When Ti2Pt2S7Se (space group Cm) is calculated with DFT (PBEsol), the energy of formation is -0.9 eV per atom.
When Ca4ZnO5 (space group I4/mmm) is calculated with MACE-MPA-0 (machine-learned potential), the lowest optical phonon at the zone centre (negative if imaginary) is -167.3 cm⁻¹.
When Hg3S2Te (space group C2) (+1.2% (100) biaxial strain) is calculated with PBE+D3(BJ), the longest distance from Hg to its first shell of neighbours is 2.456 Å and the strain normal to the (100) plane is -1.043 %.
When TaVH (space group Cm) (+1% (001) biaxial strain) is calculated with DFT (PBEsol), the lattice constant a is 4.648 Å, the lattice constant b is 3.254 Å, the lattice constant c is 4.410 Å, the density is 11.60 g/cm³, the mean distance to the nearest neighbour is 1.833 Å and the shortest distance from H to its first shell of neighbours is 1.769 Å.
In the lab, GeO2 (rutile, P42/mnm) shows an optical gap of 5.35 eV (direct-allowed transition). We ran HSE06@PBE on GeO2 (space group I-4m2) and found that its theoretical smallest direct gap is 5.210 eV.
Experiment gives Li2AgIn (F-43m) a volume of 17.74 Å³/atom (diffraction). When Li2AgIn (space group Fm-3m) is calculated with DFT-LDA, the volume is 15 Å³ per atom.
When SrMn2As2 (trigonal CaAl2Si2-type, P-3m1) is measured, the ordered moment is 3.6 μB (for Mn, neutron diffraction). We ran r2SCAN meta-GGA on SrMn2As2 (space group P-3m1) (remark: not the ground state) and found that its density of states within about 0.2 eV of the Fermi level is 0.793 states/eV per atom, its spin polarisation near the Fermi level is -37.78 % and its largest spin moment on one atom is 3.201 μB.
We ran MACE-MPA-0 (machine-learned potential) on NaLiLa2Sn4O12 (space group Pm) (remark: without LO-TO splitting) and found that its top optical phonon is 676 cm⁻¹.